DFT results

Crystal  Symmetry  System  Theory  Remark  Net magnetic moment [μB/atom]  experiment
D03 Fe$_3$Ge  -  under biaxial strain of +3% in the (110) plane, other dimensions fixed  WC  -  1.54  unstrained Fe3Ge (Fm-3m): saturation moment per atom 1.323 μB (saturation magnetisation)
Sr2Fe2OS2H2  I4/mmm  on the lattice of Sr2Fe2OS2F2  r2SCAN  -  0.89  -
Hg$_5$MnSe$_2$Te$_4$  P3m1  -  HSE06  not the ground state  0.42  -
HfVPtS$_6$  P3m1  -  r2SCAN  -  0.11  -
CoZn$_3$  I4/mmm  cell parameters taken from CoPt$_3$  r2SCAN  -  0.37  -
FePt$_2$Sb  I4/mmm  cell parameters taken from FeRh$_2$Sb  HSE12s  -  0.94  -
WIrTiAl  F$\bar{4}$3m  cell parameters taken from NbIrTiAl  r²SCAN+SOC  -  0.44  -
HfTiMn$_4$  F$\bar{4}$3m  -  AM05  -  0.40  -
Cs$_2$NiF$_5$  P4/mmm  -1.2% axial strain in the [001] direction  PBEsol  -  0.00  -
VFeSb  P6$_3$/mmc  -  PBEsol  doubtful  0.18  -
SrCrF$_6$  P312  cell parameters taken from SrMoF$_6$  HSE06  -  0.25  -
MnCN2  P-6m2  -  r2SCAN  -  0.00  -
TaV3S4Se4  P3m1  -  rVV10+SOC  -  0.24  -
MgFePt$_2$  P4/mmm  (001) biaxial strain, ε = +0.5%  rVV10  -  0.87  -
NiCo$_4$  I4/m  -  LDA  -  1.39  -
rhombohedral BiFeO3  R3c  -1% biaxial strain in the (0001) plane  LDA+U  -  0.00  BiFeO3 (perovskite): saturation moment per atom 0.01 μB (in a saturating field, 5 K, weak ferromagnetism of canted antiferromagnet, epitaxial film, SQUID magnetometry)
plutonium(III) chloride (PuCl$_3$)  P6$_3$/m  -  HSE06  -  1.25  -
GdTeF  P4/nmm  -  PBEsol  -  2.33  -
Ba$_2$VSbO$_6$  Fm$\bar{3}$m  -  r²SCAN-L  -  0.20  -
D019 MoCo3  P63/mmc  -  r²SCAN-L  -  0.32  -
TiMoPt$_6$  P4/mmm  -  PBEsol  -  0.21  -
CsOsF6  R-3  +3% uniaxial strain along [1-100]  PBEsol  -  0.38  -
Y$_3$Fe$_2$In  P4/mmm  -  HSE06  doubtful: it relaxed to a cell whose proportions differ from the given one's by over 8%  0.94  -
ThCr2Si2-type LaCo$_2$P$_2$  -  at 2 GPa  LDA  -  0.17  LaCo2P2 (I4/mmm): net moment 0.184 μB/atom (at 2 K, from Arrott plots of the magnetisation, on a single crystal)
Ba$_2$V$_2$Se$_2$OF$_2$  I4/mmm  +1.5% axial strain in the [100] direction  AM05  not the ground state  0.32  -
La$_2$CoNi$_5$Cu$_4$  Cmmm  -  r2SCAN  -  0.19  -
CrCu$_3$  Pm$\bar{3}$m  -  rVV10  not the ground state  1.03  -
TiWS2Te2  P-6m2  +2% uniaxial strain along [11-20], other dimensions held  rVV10  doubtful: the cells may be in different spin or electronic states, so their differences needn't come from the stated change  0.03  -
VFeBi  P6$_3$/mmc  -  OFR2  doubtful  0.62  -
AgErS$_2$  R$\bar{3}$m  cell parameters taken from KErS$_2$  PBEsol  -  0.74  -
AuMnO2  C2/m  on the lattice of AgMnO2  MS-PBEl  -  1.00  -
Nb$_2$MoIn$_9$  Fmmm  -  r2SCAN  -  0.07  -